{"formula": "In₃Te₂", "sg": "R-3m", "case": "at 3 gigapascals", "xc": "PET-MAD-S 1.6 (machine-learned potential)", "volume per atom [Å³ per atom]": 28.5}
{"formula": "Ag₄NiIn₃", "sg": "P2/m", "xc": "WC", "DOS within ~0.2 eV of E_F [states/eV per atom]": 0.343}
{"formula": "ZrVN₂", "sg": "P3m1", "xc": "LDA", "DOS within ~0.4 eV of E_F [states/eV per atom]": 0.615}
{"formula": "Mn₂Fe₃Pt₂Ni", "sg": "Pmm2", "xc": "PBEsol", "remark": "not the ground state; doubtful: it relaxed to a cell whose proportions differ from the given one's by over 8%", "lowest Γ-point phonon frequency excluding acoustic modes (imaginary reported as negative) [1/cm]": 55.16}
{"formula": "YOCl", "sg": "Pmmn", "xc": "rev-vdW-DF2", "m_e* [m_0]": 0.91}
{"formula": "V₂MoO₈", "sg": "P1", "case": "P1 atomic arrangement", "xc": "MACE-MPA-0 (machine-learned potential)", "remark": "doubtful: a label or description may not fit the structure that was computed", "configurational energy (Cmm2 ordering taken as zero) [meV per atom]": 3.912}
{"formula": "ordered ScAs₀.₅Sb₀.₅", "sg": "Fd-3m", "xc": "revTPSS", "remark": "doubtful: it includes the strain energy of another functional's geometry", "formation energy per atom [eV/atom]": -1.23}
{"formula": "Li₁₀Zn₄O₉", "sg": "P4₂/nmc", "case": "+1% (001) biaxial strain", "xc": "PET-OMat-S (machine-learned potential)", "volume per atom [Å³ per atom]": 9.9}
{"formula": "Hg₂Cd₆S₇Se", "sg": "P3m1", "xc": "PBEsol", "volume per atom [Å³ per atom]": 25.4}
{"formula": "CoNiAl₂", "sg": "I4/mmm", "xc": "revTPSS", "DOS within ~0.2 eV of E_F [states/eV per atom]": 0.674}
{"formula": "Hf₂Ir₃Ni₃", "sg": "Pmmm", "case": "+1.5% (010) biaxial strain", "xc": "PBEsol", "volume per atom [Å³ per atom]": 14.1}
{"formula": "NaCa₂Ga₄", "sg": "Immm", "case": "-2.25% (100) biaxial strain", "xc": "r²SCAN", "remark": "doubtful", "strain energy per atom [meV per atom]": 4.201}
{"formula": "wurtz-kesterite Ag₂ZnSiS₄", "case": "under uniaxial strain of +0.5% in the [001] direction", "xc": "HSE06", "calculated lowest direct band-gap energy E_dir [eV]": 3.075, "reciprocal of the direction-averaged inverse hole effective mass [m_0]": 0.870, "strain energy per atom [meV per atom]": 0.072, "uniaxial normal stress (compression negative) [GPa]": 0.268, "experimental value": "unstrained Ag2ZnSiS4 (Pc): optical gap 3.28 eV"}
{"formula": "Rb₃TaS₄", "sg": "I-43m", "xc": "AM05", "reciprocal of the direction-averaged inverse hole effective mass [m_0]": 1.628}
{"formula": "delafossite AgAlO₂", "sg": "R-3m", "case": "under uniaxial strain of -0.75% in the [11-20] direction", "xc": "SevenNet-l3i5 (machine-learned potential)", "volume per atom [Å³ per atom]": 11.4, "experimental value": "unstrained AgAlO2 (P63/mmc): volume 11.09 Å³/atom (diffraction)"}
{"formula": "Li₂CdSTe", "sg": "P3m1", "case": "+1.5% (0001) biaxial strain", "xc": "LDA", "reciprocal of the direction-averaged inverse hole effective mass [m_0]": 0.353}